Simulation summary

* As2Cd(100) [Pna21], film thickness 10.3 Å: PBEsol+D3(BJ) conduction band minimum below the vacuum level 3.6 eV
* Hf3PdNiSi3 [Amm2], neutral Pd-on-Hf antisite (next to 6 Hf, 4 Pd and 5 Si), 48-atom cell: DFT-PBEsol electronic DOS in a window of about ±0.4 eV centered on the Fermi energy 0.445 states/eV per atom
* HgZn3O4 [Pmn21], N substituting for O (site 2 of 3), 1 in 16: DFT-PBEsol total magnetic moment per cell 0.907 μ_B, largest atomic spin magnetic moment 0.277 μ_B
* CuGaPt2Sr [I-4m2]: DFT-r2SCAN volume per atom 19 Å3/atom
* Ga3PdRh2Sc3 [P31m], neutral Sc(Rh), 27-atom cell, chemical potentials of the pure elements: rev-vdW-DF2 (remark: doubtful: it includes the strain energy of another functional's geometry) defect formation energy 2.4 eV
* Mg2SSe(110) [I-42d], film thickness 12.3 Å: HISS calculated minimum direct band gap 4.404 eV
* MgPbSSe(11-20) [P-6m2], film thickness 9.9 Å: DFT-PBEsol calculated energy band gap 1.0 eV
* NaGaAs [C2/m], neutral Ga vacancy, 36-atom cell, from the pure elements: DFT-r2SCAN defect formation energy 1.9 eV
* beta-Mo2O8Zr, vanadium incorporated on the Mo sublattice, 1 out of 8: DFT-HSE06 (remark: doubtful: the cell isn't fully relaxed) calculated maximum bandgap in the neighbourhood of the Fermi energy 2.234 eV, calculated energy gap between occupied and unoccupied states 2.234 eV, total magnetic moment per cell 1 μ_B, largest atomic spin magnetic moment 0.805 μ_B
* Al5Co2Pt2Ru [Amm2]: SOGGA electronic DOS in a window of about ±0.4 eV centered on the Fermi energy 0.382 states/eV per atom
* Ba2O6TaTi [Fm-3m], Hf(Ta), 1 out of 4: WC electronic DOS in a window of about ±0.4 eV centered on the Fermi energy 0.204 states/eV per atom
* UAs2 [P4/nmm], (100) surface, 3.9 Å film: DFT (LDA) calculated energy band gap 0.4 eV [lab value: bulk UAs2 (P4/nmm): band gap = 0 eV (a metal, no gap)]
* H2PbAlO2F3 [P-1], (010) surface, 11.6 Å film: HSE12+SOC (remark: doubtful) calculated minimum direct band gap 5.728 eV
* N6NbTi3Zr2 [P3m1], neutral Ti(Nb), 48 atoms per supercell: DFT-r2SCAN (remark: doubtful: the cells may differ in a second way, such as a distortion that only some of them made, so their differences needn't come from the stated change) electronic DOS in a window of about ±0.4 eV centered on the Fermi energy 0.385 states/eV per atom
* B5P2AsSb2 [R3m]: MACE-MPA-0 (machine-learned potential) isotropic shear modulus μ (Hill approximation) 58.15 GPa, E_Hill 153.2 GPa, single-crystal elastic constant C11 212.6 GPa, single-crystal elastic constant C12 92.25 GPa, single-crystal elastic constant C13 95.30 GPa, single-crystal elastic constant C33 276.6 GPa
* Fe3MnNi3Pt(110) [P4mm], film thickness 3.7 Å: DFT-r2SCAN workfunction 4.6 eV